First-principles data

| Compound | Symmetry | System | Theory | Atomic volume [A^3/atom] | measured |
|---|---|---|---|---|---|
| Hf2CoIrNi2Si6 | R3m | 1 + 1 superlattice | PET-OMat-S (machine-learned potential) | 15 | - |
| NbPd3 | Pmmn | - | DFT (r2SCAN) | 15 | NbPd3 (I4/mmm): volume = 14.90 Å³/atom (diffraction) |